First-principles data

- Pt2RhSb in P4/mmm, (101) surface, ending in half a plane of PtSb over PtRh: r2SCAN work function 4.61 eV
- monoclinic MoTe2(001) surface in P21/m, #11, top layer Te, then Te and Mo: r2SCAN+rVV10 work function 4.74 eV [experimental value: MoTe2 (1T' (monoclinic), P21/m): work function = 4.43 eV (film, 35.1 nm, (001) face, UPS)]
- hexagonal TaNb2B6(10-13) surface in P6/mmm, #191, top layer 3 B, then TaNb2: r2SCAN work function 4.35 eV
- hexagonal BaCuAs(10-12) surface in P63/mmc, #194, top layer CuAs, then 2 Ba: r2SCAN+rVV10 work function 2.83 eV
- tetragonal SrCu2As2(103) surface in I4/mmm, #139, top layer Cu, then As: r2SCAN work function 3.76 eV
- hexagonal Sc5Ge3S(0001) surface in P63/mcm, #193, top layer Sc2S, then Sc3Ge3: r2SCAN work function 2.63 eV
- monoclinic Sc3FeSi3(001) surface in C2/m, #12, top layer ScSi, then Sc: r2SCAN work function 3.65 eV
- cubic Sr2TmReO6(110) surface in Fm-3m, #225, top layer 2 O, then Sr2TmReO2: r2SCAN work function 3.47 eV